Computed values

MgTiNb<sub>2</sub>O<sub>8</sub> (space group C2) was studied in PBE0, where its calculated widest gap near the Fermi level equals 4.945 eV and its calculated gap between filled and empty levels equals 4.945 eV.
SrWF<sub>5</sub> (space group C2/c) was studied in HSEsol (remark: doubtful: the cells may be in different spin or electronic states, so their differences needn't come from the stated change), where its calculated widest gap near the Fermi level equals 0.483 eV.
LiZn<sub>2</sub>GaS<sub>4</sub> (space group I-42m) was studied in HSE06, where its calculated widest gap near the Fermi level equals 3.739 eV and its calculated gap between filled and empty levels equals 3.739 eV.
Within HSE06, a Sb<sub>Te</sub> center in K<sub>2</sub>PtTe<sub>2</sub> (space group C2/m) (1 out of 14) is found to have a calculated widest gap near the Fermi level of 0.849 eV, a calculated gap between filled and empty levels of 0.849 eV, a net spin moment of the cell of 1 μB and a largest spin moment on one atom of 0.388 μB.
An Ar<sub>i</sub>[0] center in SrSn<sub>2</sub>Te<sub>3</sub> (space group Pmc2<sub>1</sub>) (24-site supercell) was studied in B3LYP, where its calculated widest gap near the Fermi level equals 1.345 eV and its calculated gap between filled and empty levels equals 1.345 eV.
Within PBEsol, Sr<sub>2</sub>GeTe<sub>4</sub> (space group Ama2) is found to have a calculated widest gap near the Fermi level of 0.408 eV and a calculated gap between filled and empty levels of 0.408 eV.
HNiOCl (space group Cm) was studied in HISS, where its calculated widest gap near the Fermi level equals 5.413 eV, its calculated gap between filled and empty levels equals 5.413 eV and its largest spin moment on one atom equals 1.739 μB.
Within r2SCAN0, a Se<sub>Bi</sub> center in K<sub>4</sub>Na<sub>2</sub>AsBi (space group P-6m2) (1 out of 4) is found to have a calculated widest gap near the Fermi level of 0.428 eV and a largest spin moment on one atom of 0.008 μB.
Within r2SCAN+rVV10, Pb substituting for Tl in MgTlF3 (space group Pm-3m) (1 in 8) is found to have a calculated widest gap near the Fermi level of 4.281 eV and a calculated gap between filled and empty levels of 0.000 eV.
A S<sub>Se</sub> center in Li<sub>4</sub>SeO<sub>5</sub> (space group C2/c) (1 out of 4) was studied in DD-RSH-CAM, where its calculated widest gap near the Fermi level equals 7.178 eV and its calculated gap between filled and empty levels equals 7.178 eV.
Within GW (G0W0@r2SCAN), gamma-cupric molybdate is found to have a calculated widest gap near the Fermi level of 2.819 eV and a calculated gap between filled and empty levels of 2.819 eV.
Within r2SCAN+D3(BJ)-ATM, MgAl<sub>2</sub>GeN<sub>4</sub> (space group Pm) is found to have a calculated widest gap near the Fermi level of 2.846 eV and a calculated gap between filled and empty levels of 2.846 eV.
A Ti<sub>Ag</sub> center in alpha-silver gallate (space group R-3m) (1 out of 7) was studied in HSE06 (remark: doubtful: the moment doesn't fit the electron count, so bands are partly filled on this k-mesh), where its calculated widest gap near the Fermi level equals 1.301 eV, its calculated gap between filled and empty levels equals 0.000 eV, its net spin moment of the cell equals 2.75 μB and its largest spin moment on one atom equals 1.617 μB. Experiment gives undoped AgGaO2 (α, R-3m) a band gap of 2.4 eV.
Within HSEsol, RaCo2F6 (space group P-31m) (remark: doubtful) is found to have a calculated widest gap near the Fermi level of 4.799 eV.
Li2CuAsS4 (space group I-42m) was studied in HSE06, where its calculated widest gap near the Fermi level equals 2.038 eV and its calculated gap between filled and empty levels equals 2.038 eV.
Within M06-SX, a V<sub>Br</sub>[0] center (3-fold site) in KAuBr<sub>6</sub> (space group P-1) (32-site supercell) is found to have a calculated widest gap near the Fermi level of 1.945 eV, a calculated gap between filled and empty levels of 1.945 eV, a net spin moment of the cell of 1 μB and a largest spin moment on one atom of 0.351 μB.
Within HSE06, a neutral Zn vacancy (site 1 of 4) in CdZn4S2Te3 (space group Cm) (30-atom cell) (remark: doubtful: the run may have ended in a false, metastable or unconverged electronic or spin state) is found to have a calculated widest gap near the Fermi level of 1.707 eV and a calculated gap between filled and empty levels of 0.000 eV.
A V<sub>Sc</sub>[0] center in ScAl<sub>5</sub>N<sub>6</sub> (space group P-4m2) (48-site supercell) was studied in DD-RSH-CAM, where its calculated widest gap near the Fermi level equals 1.263 eV, its calculated gap between filled and empty levels equals 0.000 eV, its net spin moment of the cell equals 1 μB and its largest spin moment on one atom equals 0.170 μB.
A Cd<sub>Th</sub>[0] center in ThCdNAs (space group R-3m) (32-site supercell) was studied in HSE06 (remark: doubtful), where its calculated widest gap near the Fermi level equals 0.787 eV.
Within HSE06, an O<sub>i</sub>[0] center in cadmium iron oxide (space group I4<sub>1</sub>/amd) (28-site supercell) is found to have a calculated widest gap near the Fermi level of 2.862 eV, a calculated gap between filled and empty levels of 2.862 eV, a net spin moment of the cell of 0.000 μB and a largest spin moment on one atom of 4.186 μB. In the lab, CdFe2O4 (Fd-3m) shows a band gap of 2.3 eV (n-type).
A Se<sub>S</sub> center (site 3 of 5) in MgPb<sub>2</sub>Sn<sub>2</sub>S<sub>5</sub> (space group R3m) (1 out of 15) was studied in HSE06, where its calculated widest gap near the Fermi level equals 0.331 eV and its calculated gap between filled and empty levels equals 0.331 eV.
ZnGePAs (space group I212121) was studied in HSE06, where its calculated widest gap near the Fermi level equals 1.665 eV and its calculated gap between filled and empty levels equals 1.665 eV.
Sn<sub>2</sub>TiO<sub>4</sub> (space group P4<sub>2</sub>/mbc) was studied in HSE06, where its calculated widest gap near the Fermi level equals 1.929 eV and its calculated gap between filled and empty levels equals 1.929 eV. In the lab, it shows an optical gap of 1.5 eV (roughly, the onset of the photovoltage, at an unstated temperature, by surface photovoltage spectroscopy, on a powder).
Within SCAN, an O<sub>i</sub>[0] center in zinc-blende aluminium arsenide (32-site supercell) is found to have a calculated widest gap near the Fermi level of 1.603 eV and a calculated gap between filled and empty levels of 1.603 eV. Experimentally, undoped AlAs (F-43m) has a band gap of 2.2 eV (0 K).